Computed values

When Rb2Pt3S4 (Fmmm) is calculated with r2SCAN meta-GGA, the r2SCAN band gap without spin-orbit coupling is 1.57 eV.
When TeO$_{2}$ (P$\bar{1}$, triclinic) is calculated with r2SCAN meta-GGA, the r2SCAN band gap without spin-orbit coupling is 3.11 eV. Measurements on TeO2 (P41212) find an optical gap of 3.5 eV.
When Ba$_{5}$SiSb$_{2}$ (Pnma, orthorhombic) is calculated with r2SCAN meta-GGA, the r2SCAN band gap without spin-orbit coupling is 0.73 eV.
When CaAs$_{2}$O$_{6}$ (C2/c, monoclinic) is calculated with r2SCAN meta-GGA, the r2SCAN band gap without spin-orbit coupling is 3.71 eV.
We ran r2SCAN meta-GGA on K$_{2}$Li$_{2}$P$_{2}$O$_{7}$ (C2/c, monoclinic) and found that its r2SCAN band gap without spin-orbit coupling is 5.97 eV.
We ran r2SCAN meta-GGA on Rb$_{2}$ReH$_{9}$ (P$\bar{6}$2m, hexagonal) and found that its r2SCAN band gap without spin-orbit coupling is 5.55 eV.
When TlSrCl$_{3}$ (Cmcm, orthorhombic) is calculated with r2SCAN meta-GGA, the r2SCAN band gap without spin-orbit coupling is 4.38 eV.
We ran r2SCAN meta-GGA on K$_{3}$Rh$_{2}$IrO$_{6}$ (C2/m, monoclinic) and found that its r2SCAN band gap without spin-orbit coupling is 1.60 eV.
We ran r2SCAN meta-GGA on CsRbTlBr$_{3}$ (P2$_{1}$/m, monoclinic) and found that its r2SCAN band gap without spin-orbit coupling is 3.55 eV.
When SnGeSe2 (R3m) is calculated with r2SCAN meta-GGA, the r2SCAN band gap without spin-orbit coupling is 0.11 eV.
We ran r2SCAN meta-GGA on Cs$_{2}$HgCl$_{4}$ (Pnma, orthorhombic) and found that its r2SCAN band gap without spin-orbit coupling is 3.38 eV.
We ran r2SCAN meta-GGA on C7H6ClNO2 (P-1) and found that its r2SCAN band gap without spin-orbit coupling is 3.80 eV.
When ZrO2 (Pnma) is calculated with r2SCAN meta-GGA, the r2SCAN band gap without spin-orbit coupling is 4.41 eV. Experiment gives ZrO2 (phase not stated) a band gap of 5.8 eV (indirect).
When Ca$_{3}$Ti$_{2}$O$_{7}$ (Cmcm, orthorhombic) is calculated with r2SCAN meta-GGA, the r2SCAN band gap without spin-orbit coupling is 2.69 eV. When Ca3Ti2O7 (Cmc21) is measured, the band gap is 3.94 eV (single crystal, 300 K, optical absorption).
When KAl(BH$_{4}$)$_{4}$ (Fddd, orthorhombic) is calculated with r2SCAN meta-GGA, the r2SCAN band gap without spin-orbit coupling is 7.10 eV.
We ran r2SCAN meta-GGA on SrHfS$_{3}$ (R3c, rhombohedral) and found that its r2SCAN band gap without spin-orbit coupling is 1.80 eV.
We ran r2SCAN meta-GGA on Zr$_{2}$Pd$_{2}$GaSb (I$\bar{4}$2d, tetragonal) and found that its r2SCAN band gap without spin-orbit coupling is 0.65 eV.
When In$_{2}$Ti$_{6}$Si$_{2}$O(PO$_{4}$)$_{12}$ (R$\bar{3}$, rhombohedral) is calculated with r2SCAN meta-GGA, the r2SCAN band gap without spin-orbit coupling is 3.20 eV.
When Cs$_{5}$NaAs$_{2}$ (P6$_{3}$/mmc, hexagonal) is calculated with r2SCAN meta-GGA, the r2SCAN band gap without spin-orbit coupling is 0.29 eV.
We ran r2SCAN meta-GGA on BaLaZnNbO$_{6}$ (P1, triclinic) and found that its r2SCAN band gap without spin-orbit coupling is 3.64 eV.
When Fr$_{2}$BrCl$_{7}$ (I4/mmm, tetragonal) is calculated with r2SCAN meta-GGA, the r2SCAN band gap without spin-orbit coupling is 2.20 eV.
When TlSr$_{3}$RhO$_{6}$ (R$\bar{3}$c, rhombohedral) is calculated with r2SCAN meta-GGA, the r2SCAN band gap without spin-orbit coupling is 0.89 eV.
When C$_{8}$H$_{6}$ClN$_{3}$O$_{2}$S$_{4}$ (P$\bar{1}$, triclinic) is calculated with r2SCAN meta-GGA, the r2SCAN band gap without spin-orbit coupling is 1.61 eV.
We ran r2SCAN meta-GGA on Rb$_{2}$NaReO$_{4}$ (I$\bar{4}$, tetragonal) and found that its r2SCAN band gap without spin-orbit coupling is 1.94 eV.
We ran r2SCAN meta-GGA on Rb$_{8}$Au$_{2}$O$_{3}$ (C2/m, monoclinic) and found that its r2SCAN band gap without spin-orbit coupling is 1.02 eV.
We ran r2SCAN meta-GGA on LuAgTe$_{2}$ (P$\bar{3}$m1, trigonal) and found that its r2SCAN band gap without spin-orbit coupling is 0.90 eV.
When BaAg$_{2}$SiSe$_{2}$S$_{2}$ (C2, monoclinic) is calculated with r2SCAN meta-GGA, the r2SCAN band gap without spin-orbit coupling is 1.06 eV.
When LiIn$_{3}$F$_{6}$ (Fm$\bar{3}$m, cubic) is calculated with r2SCAN meta-GGA, the r2SCAN band gap without spin-orbit coupling is 3.05 eV.
We ran r2SCAN meta-GGA on CsZr$_{2}$(AsO$_{4}$)$_{3}$ (R$\bar{3}$c, rhombohedral) and found that its r2SCAN band gap without spin-orbit coupling is 5.39 eV.
We ran r2SCAN meta-GGA on SrPb$_{4}$Se$_{5}$ (Immm, orthorhombic) and found that its r2SCAN band gap without spin-orbit coupling is 1.20 eV.
When BiAuS$_{2}$ (Pm, monoclinic) is calculated with r2SCAN meta-GGA, the r2SCAN band gap without spin-orbit coupling is 1.10 eV.
We ran r2SCAN meta-GGA on ZrV$_{2}$O$_{7}$ (Pa$\bar{3}$, cubic) and found that its r2SCAN band gap without spin-orbit coupling is 2.98 eV. Experiment gives ZrV2O7 (Pa-3) an optical gap of 2.05 eV (ceramic, 298 K, UV-vis absorption).